Calculated properties

rhombohedral BaPtO2 (R-3m) was studied in PBEsol, where its mean atomic volume equals 22.5 Å³/atom.
Zn$_2$SeTe (R3m) was studied in PBE, where its mean atomic volume equals 26.4 Å³/atom.
Al$_2$AsSb (P-4m2) was studied in PBE, where its mean atomic volume equals 26.9 Å³/atom.
Within rev-vdW-DF2, ClF3 (Cmc21) (remark: doubtful) is found to have a mean atomic volume of 15.2 Å³/atom. In the lab, ClF3 (P21/c) shows a volume of 16.09 Å³/atom (diffraction).
In$_2$GaAl$_2$N$_5$ (Cm) was studied in PBE, where its mean atomic volume equals 12.8 Å³/atom.
Ta$_2$NbTiSi$_4$ (Pmm2) was studied in r2SCAN, where its mean atomic volume equals 15.6 Å³/atom.
Within PET-OMat-S (machine-learned potential), MnZnO$_3$ (R32) (+1.5% biaxial strain in the (0001) plane) is found to have a mean atomic volume of 10.4 Å³/atom.
Bi$_3$AsO$_7$ (P-1) was studied in PBE, where its mean atomic volume equals 14.8 Å³/atom.
Ru$_2$RhCo (P2/m) was studied in LDA, where its mean atomic volume equals 12.4 Å³/atom.
Within PET-MAD-S 1.6 (machine-learned potential), LaTaP2Cl2 (R-3m) (at 6 GPa) is found to have a mean atomic volume of 21.0 Å³/atom.
HfTaV$_2$Si$_4$ (Pmmm) was studied in MACE-MPA-0 (machine-learned potential), where its mean atomic volume equals 14.7 Å³/atom.
Within PET-OMAD-S+D3(BJ) (machine-learned potential), InAlP$_2$ (P-4m2) (-1% uniaxial strain along [110]) is found to have a mean atomic volume of 22.1 Å³/atom.
Within PET-OMAD-S (machine-learned potential), BaInP (I4$_1$md) (at 3 GPa) is found to have a mean atomic volume of 27.0 Å³/atom.
1T-PdSe2 (P-3m1) (at 3 GPa) was studied in PBEsol, where its mean atomic volume equals 18.6 Å³/atom. Experimentally, PdSe2 (Pbca) at ambient pressure has a volume of 21.20 Å³/atom (diffraction).
Within rev-vdW-DF2, Heusler Ni$_2$MnGe (at 3 GPa) is found to have a mean atomic volume of 11.7 Å³/atom.
ScSi$_2$NbTe$_8$ (Cm) (-0.75% uniaxial strain along [010]) was studied in PBEsol, where its mean atomic volume equals 26.7 Å³/atom.
cubic perovskite strontium titanate was studied in PBE, where its mean atomic volume equals 12.2 Å³/atom. When it is measured, the volume is 11.85 Å³/atom (diffraction).
Nb$_2$MoN$_3$ (P-6m2) (at 4 GPa) was studied in LDA, where its mean atomic volume equals 10.1 Å³/atom.
Within PBEsol, SiGeO4 (I41md) is found to have a mean atomic volume of 8.6 Å³/atom.
Within PBE, rock-salt aluminum nitride is found to have a mean atomic volume of 8.5 Å³/atom. Experimentally, AlN (P63mc) has a volume of 10.43 Å³/atom (diffraction).
Within RPBE, Os$_2$CdZn$_4$Ga (R-3m) is found to have a mean atomic volume of 15.4 Å³/atom.
Hg3SeTe2 (I-4m2) was studied in SevenNet-0 (machine-learned potential), where its mean atomic volume equals 35.0 Å³/atom.
Within MACE-MPA-0 (machine-learned potential), PdPtSn$_2$ (Pmn2$_1$) is found to have a mean atomic volume of 20.1 Å³/atom.
W$_4$S$_3$Se$_5$ (P3m1) (P3m1 order with 25% unlike pairs) was studied in PET-OMAD-S+D3(BJ) (machine-learned potential), where its mean atomic volume equals 17.9 Å³/atom.